Formula & Space group & System & measured & Functional & Remark & Result \\
\hline
ordered Zr0.5Ti0.5Si2 & Amm2 & [010] axis strained by +1%, remaining dimensions unchanged & - & GGA-PBE & - & average distance from each atom to its closest neighbor 2.553 Å; shortest center-to-vertex distance in the Ti coordination polyhedron 2.633 Å; longest Ti–X distance (X = first-shell neighbor) 2.813 Å \\
LaPbAlTiO6 & F-43m & [001] axis strained by +3%, remaining dimensions unchanged & - & GGA-PBEsol & - & average distance from each atom to its closest neighbor 2.081 Å; shortest center-to-vertex distance in the Ti coordination polyhedron 1.947 Å; longest Ti–X distance (X = first-shell neighbor) 1.995 Å \\
RhBi2 & P21/c & +3% biaxial strain in the (001) plane & unstrained RhBi2 (P21/c): volume = 24.14 Å³/atom (diffraction) & r²SCAN & - & volume 25.8 Å3/atom \\
B2 MgAg & Pm-3m & +0.75% biaxial strain in the (111) plane & - & EAM (force field) & - & minimum optical phonon frequency ω_min at the Γ point (imaginary modes negative) 227.0 cm⁻¹ \\
Al2NP & P3m1 & at a pressure of 6 GPa & - & DFT-LDA & - & unit-cell edge length a 3.389 Å; lattice parameter c 16.93 Å; crystallographic density Dx 2.926 g/cm³; average distance from each atom to its closest neighbor 2.004 Å; shortest center-to-vertex distance in the N coordination polyhedron 1.852 Å; longest N–X distance (X = first-shell neighbor) 2.008 Å \\
ordered Nb0.5Ta0.5Ga3 & C2/m & - & - & GGA-PBE & - & DOS near EF (about ±0.2 eV) 0.182 states/eV per atom \\
GePb3C3Sn & Pm & biaxially strained by -2% in the (100) plane & - & LAK & - & DOS near EF (about ±0.2 eV) 0.162 states/eV per atom \\
TiSiC2 & P3m1 & biaxially strained by +2% in the (0001) plane & - & PET-OMat-S (machine-learned potential) & - & volume 12.1 Å3/atom \\
epsilon-FeSi-type nickel monosilicide & - & biaxially strained by -1% in the (001) plane & unstrained NiSi (Pnma): volume = 12.09 Å³/atom (diffraction) & DFT-LDA & - & volume 10.9 Å3/atom \\
BiSbTe3 & C2/m & - & - & HSE & - & calculated energy gap 0.48 eV \\
Cd3In & Immm & under uniaxial strain of -1.6% in the [100] direction & - & PBE+D3(BJ) & doubtful & strain energy 1.733 meV per atom \\
ZrTiSi2 & P21/m & +1% biaxial strain in the (100) plane & - & SevenNet-0 (machine-learned potential) & - & strain energy 2.513 meV per atom; mean in-plane stress σ∥ (positive = tensile) 2.408 GPa \\